First-principles data

Crystal, Symmetry, System, Functional, Remark, Result, experiment
rhombohedral AsBaCo2O8P, "R3, rhombohedral", -, DFT-LDA, doubtful, electronic density of states near the Fermi level (within about 0.4 eV) 0.334 states/eV per atom; spin polarization near EF -99.25 %, -
wurtzite MgO, -, at the lattice parameters of ZnO, GGA-PBEsol, -, harmonic mean of the directional hole effective masses 1.043 m0, -
Hf2NbTi5Si8, Pmm2, +2.4% biaxial strain in the (010) plane, vdW-DF-cx, -, theoretical bandgap energy 0.0 eV, -
monoclinic CrFeGeSi, "P21, monoclinic", "+1% biaxial strain in (100), no Poisson relaxation", GGA-PBEsol, -, total magnetic moment per atom 0.4 μB/atom, -
hexagonal Co2Ge, -, -, GGA-PBE, -, mean atomic volume 12 Å³ per atom, -
L12 Al3Ti, -, -, r²SCAN, -, electronic density of states near the Fermi level (within about 0.2 eV) 0.550 states/eV per atom; average Fermi velocity 5.427 10⁵ m/s; shear modulus (VRH average) 79.18 GPa; aggregate Young's modulus Y (VRH) 193.7 GPa; C11 206.8 GPa; C12 71.33 GPa, "Al3Ti (DO_22, I4/mmm): Young's modulus = 216 GPa (298 K); Al3Ti (tI8, I4/mmm): shear modulus = 93 GPa (polycrystal, average of single-crystal constants)"
trigonal Al5InN6, "P31m, trigonal", -, RPBE, -, mean atomic volume 12 Å³ per atom, -
tetragonal CoNi2Si6, "I4/mmm, tetragonal", -, revPBE, -, electronic density of states near the Fermi level (within about 0.2 eV) 0.171 states/eV per atom, -
rhombohedral O8SiSn3, "R-3, rhombohedral", "+1% biaxial strain in (0001), no Poisson relaxation", LAK, -, theoretical min. direct gap 2.079 eV, -
Ga3AsSb2, Imm2, +1.8% shear strain between [010] and [001], r²SCAN, -, avg. NN distance rNN 2.526 Å; min. Ga–1NN distance 2.453 Å; longest Ga bond length in the first coordination shell 2.665 Å, -
In2Si2O7, C2/m, +2.25% biaxial strain in the (100) plane, AM05, doubtful, harmonic mean of the directional hole effective masses 2.119 m0, -
cubic GdN, "Fm-3m, cubic", ε_biax = +1% in the (110) plane, HSE, -, largest single-site spin moment (m_max) 6.876 μ_B, "GdN (Fm-3m): ordered moment = 7 μB (film, 79.4 nm, for Gd, SQUID saturation magnetisation)"
tetragonal CdF4Sr, "P4/mmm, tetragonal", -, GGA-PBEsol, -, theoretical bandgap energy 3.8 eV, -
orthorhombic C2Si3, "Imm2, orthorhombic", at 20 GPa, LAK, -, theoretical bandgap energy 0.0 eV, -
GeTa2C2Sn, P3m1, -, DFT-LDA, -, E_f 0.4 eV/atom, -
hexagonal S2SnZn, "P-6m2, hexagonal", -, rev-vdW-DF2, -, mean atomic volume 28 Å³ per atom, -
monoclinic AlCu2O4Sc, "C2/m, monoclinic", -1% [010] uniaxial strain, r²SCAN, -, me* 0.69 m0, -
monoclinic CN2NbZr2, "Cm, monoclinic", "Cm-ordered, unlike-pair fraction 44%", DFT-LDA, doubtful: it includes the strain energy of another functional's geometry, relative energy E_rel (reference: Pm ordering) -6.681 meV/atom, -
cubic O2Ti, "Fd-3m, cubic", ε_biax = +3% in the (001) plane, GGA-PBEsol, without LO-TO splitting, top zone-centre optical mode 973 1/cm, "unstrained O2Ti (P42/mnm): highest zone-centre phonon = 828 cm⁻¹ (300 K, polarised Raman)"
monoclinic Al3O6Sc, "Cm, monoclinic", "+1% biaxial strain in (100), no Poisson relaxation", GGA-PBE, -, harmonic mean of the directional hole effective masses 2.829 m0; energy difference ΔE with respect to the unstrained lattice 2.093 meV/atom; direction-averaged in-plane stress σip (positive for tension) 3.694 GPa, -
hexagonal CNb, "P63/mmc, hexagonal", at the lattice parameters of NbN, GGA-PBEsol, -, avg. NN distance rNN 2.193 Å; average nearest-neighbor distance at the 6-coordinate C site 2.193 Å, -
wurtzite InN, P63mc, +1.5% uniaxial strain along [1-100], DFT-LDA, -, energy difference ΔE with respect to the unstrained lattice 1.738 meV/atom; stress along the uniaxial loading direction (positive for tension) 2.389 GPa, -
hexagonal MoReS4, "P-6m2, hexagonal", -, rev-vdW-DF2, -, total magnetic moment per atom 0.0 μB/atom, -
rock-salt PbSe, -, "-3% [111] uniaxial strain, lateral dimensions fixed", GGA-PBE, -, avg. NN distance rNN 3.078 Å; min. Se–1NN distance 3.078 Å; longest Se bond length in the first coordination shell 3.078 Å, -
WReO6, Cmmm, on the lattice of WMoO6, r²SCAN, -, avg. NN distance rNN 1.892 Å; average nearest-neighbor distance at the 6-coordinate Re site 1.890 Å, -
rhombohedral AlHf3Mn8, "R3m, rhombohedral", -, GGA-PBE, -, a 4.862 Å; unit cell dimension c 23.93 Å, -
orthorhombic Br3NY2, "Ibam, orthorhombic", at 4.5 GPa, rSCAN, -, theoretical bandgap energy 3.4 eV, -
rhombohedral AlO3Sc, "R32, rhombohedral", ε_biax = +1% in the (0001) plane, PET-OMAD-S+D3(BJ) (machine-learned potential), -, mean atomic volume 10 Å³ per atom, "unstrained AlO3Sc (Pnma): volume = 9.30 Å³/atom (293 K, diffraction)"
trigonal Te2Zr, "P-3m1, trigonal", -, PBE+D3(BJ), without LO-TO splitting, top zone-centre optical mode 224 1/cm, -
orthorhombic GeN2Zn, "Pna21, orthorhombic", ε_biax = +1% in the (001) plane, MACE-MPA-0 (machine-learned potential), -, mean atomic volume 12 Å³ per atom, unstrained GeN2Zn (Pna21): volume = 11.40 Å³/atom (diffraction)
rhombohedral CoF3, "R-3c, rhombohedral", shear strain of +5.4% between the [11-20] and [0001] directions, LDA+U, -, largest single-site spin moment (m_max) 3.269 μ_B, "unstrained CoF3 (rhombohedral VF3 type, R-3c): ordered moment = 4.4 μB (for Co, neutron diffraction)"
omega-phase Ti, -, ε_biax = +2% in the (10-10) plane, GGA-PBE, -, electronic density of states near the Fermi level (within about 0.2 eV) 1.005 states/eV per atom; energy difference ΔE with respect to the unstrained lattice 9.659 meV/atom; direction-averaged in-plane stress σip (positive for tension) 4.304 GPa, -